Simulation summary

galena (PbS) in Fm-3m by MACE-MPA-0 (machine-learned potential) → volume 27 Å³/atom [lab value: volume = 26.06 Å³/atom (250 K, diffraction)]
Mg2CuNiGe2 in Ibam, orthorhombic by MACE-MPA-0 (machine-learned potential) → volume 16 Å³/atom
Ni4Cu3 in I4/mmm, tetragonal by PBEsol → volume 11 Å³/atom
CaMnFeSi2 in I-4m2, tetragonal by r²SCAN → volume 16 Å³/atom
Ag5Al4 in I4/mmm, tetragonal by r2SCAN+rVV10 → volume 16 Å³/atom
MoCl3Br in Immm, orthorhombic by rVV10 → volume 24 Å³/atom
Ag2Co6CuIrAl6 in I4mm, tetragonal by r²SCAN → volume 13 Å³/atom
NaAcPb2SeS3 in Imm2, orthorhombic by PBEsol → volume 27 Å³/atom
MoRh2 in Pnma, orthorhombic by PET-OMat-S (machine-learned potential) → volume 14 Å³/atom
InGa3Sb4 in Pm-3m, cubic by PBEsol → volume 24 Å³/atom
Pd6NiAg2Sn3 in C2/m, monoclinic by PBEsol → volume 16 Å³/atom
Mg2ZnAl3Sb3Te3 in Cm, monoclinic by r²SCAN → volume 31 Å³/atom
Nb2O5 in C2/m by AM05 (remark: doubtful: a label or description may not fit the structure that was computed) → volume 17 Å³/atom [lab value: Nb2O5 (C2/c): volume = 11.91 Å³/atom (diffraction)]
CoNi2Au6Ga6 in R3, rhombohedral by PET-OMat-S (machine-learned potential) → volume 17 Å³/atom
fcc La in Fm-3m by r²SCAN → volume 37 Å³/atom [lab value: volume = 37.03 Å³/atom (diffraction)]
Mg3Ir2Cu in Cmmm, orthorhombic by r²SCAN → volume 15 Å³/atom
TiCo in Cmcm, orthorhombic by PBEsol → volume 13 Å³/atom
MnSnSe4 in C2/m, monoclinic by rVV10 → volume 24 Å³/atom
Li3Ag3Au5 in Cm, monoclinic by PBEsol → volume 16 Å³/atom
BaNi3 in R-3m by PBEsol → volume 19 Å³/atom
KPbBi in P63mc, hexagonal by PBEsol → volume 39 Å³/atom
TaSe2 in R-3m, rhombohedral by rVV10 → volume 23 Å³/atom [lab value: TaSe2 (P63/mmc): volume = 21.67 Å³/atom (diffraction)]
SmCo2B2 in I4/mmm, tetragonal by r²SCAN → volume 13 Å³/atom
InAlPSb in R3m by r²SCAN → volume 27 Å³/atom
Pb5Se4Te in Immm, orthorhombic by PET-OMat-S (machine-learned potential) → volume 31 Å³/atom
PdFe3CuNi2 in P1, triclinic by r²SCAN → volume 12 Å³/atom
In3AlAs4 in Amm2, orthorhombic by MS-PBEl → volume 27 Å³/atom
α-GeSe in Pnma, orthorhombic by rev-vdW-DF2 → volume 24 Å³/atom [lab value: volume = 22.91 Å³/atom (diffraction)]
Sc5ZrRu6 in Immm by PET-OMAD-S (machine-learned potential) → volume 16 Å³/atom
HfPt3Se8 in C2/m, monoclinic by r2SCAN+D3(BJ) → volume 23 Å³/atom
A15 Cr3Rh in Pm-3n by PBEsol → volume 12 Å³/atom
Sc2InSe in R-3m, rhombohedral by r²SCAN → volume 22 Å³/atom